Simulation summary

formula  space group  theory  volume [Å³/atom]  experiment
orthorhombic MoO3 (molybdenum trioxide)  Cmcm, no. 63  r2SCAN+rVV10  14.1  MoO3 (Pnma): volume 12.69 Å³/atom (diffraction)
orthorhombic Th2CN4  Immm, no. 71  r²SCAN  19.8  -
trigonal Sn4Sb5Te3  P-3m1, no. 164  r2SCAN+rVV10  30.1  -
monoclinic GeSi2N4  P2_1/m, no. 11  HSE  11.0  -
C15 Fe2Hf  Fd-3m, no. 227  r²SCAN  14.5  -
B1 thorium monoantimonide  -  r2SCAN+rVV10  32.0  volume 31.52 Å³/atom (diffraction)
tetragonal Bi3AgBa  I4mm, no. 107  r²SCAN  33.7  -
cubic Pd3Ca  Pm-3m, no. 221  GGA-PBEsol  16.6  -